Simulation summary

Q: What does PBE give for PdCoSi2 [P21, monoclinic] (+0.8% (001) biaxial strain)?
A: The atomic volume is 12.7 A^3/atom.

Q: What does PBEsol give for AlIn2AsSb2 [F222, orthorhombic] (-3% (001) biaxial strain)?
A: The longest Al–X distance (X = first-shell neighbor) is 2.986 angstrom and the (001) out-of-plane strain is 2.414 %.

Task: estimate the PBEsol result for Co6LiP4 [P-6m2, hexagonal].
Answer: N(E) within ~0.4 eV of EF 0.595 states/eV per atom

Task: estimate the PBEsol result for Si4GeSn3 [P2, monoclinic] (under uniaxial strain of +1% in the [010] direction).
Answer: atomic volume 25.4 A^3/atom

Q: What does WC give for Bi7AsTe4 [P3m1, trigonal] (remark: doubtful: it includes the strain energy of another functional's geometry)?
A: The E_form is -0.07 eV/atom.

Q: What does PBEsol give for SnGeO4 [P-421m]?
A: The E_form is -1.71 eV/atom.

Q: What does r²SCAN+D4 give for SbBr3 [C2/m, monoclinic]?
A: The atomic volume is 34.2 A^3/atom.
In the lab, SbBr3 (P212121) shows a volume of 34.39 Å³/atom (diffraction).

Q: What does optB88-vdW give for W3NbSe8 [Pmm2, orthorhombic]?
A: The N(E) within ~0.4 eV of EF is 0.318 states/eV per atom.

Task: estimate the PBEsol result for Ti4Zr5HfSi6 [Amm2, orthorhombic] (+3% (001) biaxial strain).
Answer: N(E) within ~0.4 eV of EF 0.667 states/eV per atom

Q: What does PBE+D3(BJ) give for In2SbBi [P4mm] (+2.25% biaxial strain in the (001) plane)?
A: The atomic volume is 28.8 A^3/atom.

Task: estimate the PBEsol result for SiGe [Iba2, orthorhombic] (+1.2% (001) biaxial strain).
Answer: longest Si–X distance (X = first-shell neighbor) 2.448 angstrom and (001) out-of-plane strain -0.701 %

Q: What does PBE+D3(BJ) give for BeZnSeTe [Pmm2] (remark: without LO-TO splitting)?
A: The highest Γ-point phonon frequency is 416 cm⁻¹.

Task: estimate the LDA result for Sb3N5 [Imm2].
Answer: atomic volume 12.5 A^3/atom

Task: estimate the PBEsol result for antifluorite Li2Te [Fm-3m, cubic] (under uniaxial strain of -4.5% in the [001] direction).
Answer: strain-induced change in total energy 5.636 meV per atom and σ (uniaxial, tension positive) -1.765 GPa

Task: estimate the PBEsol result for CdHgS2 [P3m1].
Answer: bulk modulus B0 61 GPa

Q: What does rev-vdW-DF2 give for GaN [P63/mmc, hexagonal]?
A: The density ρ is 4.397 g/cc, the average nearest-neighbor distance ⟨dNN⟩ is 1.849 angstrom, the a-axis length is 3.203 angstrom, the lattice constant c is 7.118 angstrom and the mean Ga-site bond distance (CN = 3) is 1.849 angstrom.
Experiment gives GaN (zincblende, wurtzite) a density of 6.1 g/cm³ (300 K).